First-principles data

## Mg3ZnS2Se2 (I4/mmm, No. 139), +2.25% uniaxial strain along [100]
MACE-MPA-0 (machine-learned potential) results
mean atomic volume: 19.2 Å^3/atom

## MoAsBr (R3m, No. 160), at 0.5 GPa
PET-MAD-S 1.6+D3(BJ) (machine-learned potential) results
mean atomic volume: 20.3 Å^3/atom

## Si2N2O (Cmc2_1, No. 36), -1.6% biaxial strain in the (001) plane
PET-MAD-S 1.6 (machine-learned potential) results
mean atomic volume: 11.6 Å^3/atom
lab value: unstrained Si2N2O (Cmc21): volume 11.81 Å³/atom (diffraction)

## Na2LiSb3S6 (P2/m, No. 10)
PET-MAD-S 1.6 (machine-learned potential) results
mean atomic volume: 20.9 Å^3/atom

## TaNbW2Se8 (Pmm2), -1.6% biaxial strain in the (010) plane
GFN1-xTB (tight binding) results
mean atomic volume: 17.9 Å^3/atom

## nickeline (NiAs) (P6_3/mmc, No. 194), +1.5% uniaxial strain along [11-20]
PET-MAD-S 1.6 (machine-learned potential) results
mean atomic volume: 14.1 Å^3/atom
lab value: unstrained NiAs (P63/mmc): volume 14.07 Å³/atom (diffraction)

## Co4B3 (C2/c, No. 15), +1.5% uniaxial strain along [010]
PBEsol results
mean atomic volume: 8.1 Å^3/atom

## HfSiO4 (P21)
r2SCAN results
mean atomic volume: 20.1 Å^3/atom
lab value: HfSiO4 (I41/amd): volume 10.73 Å³/atom (diffraction)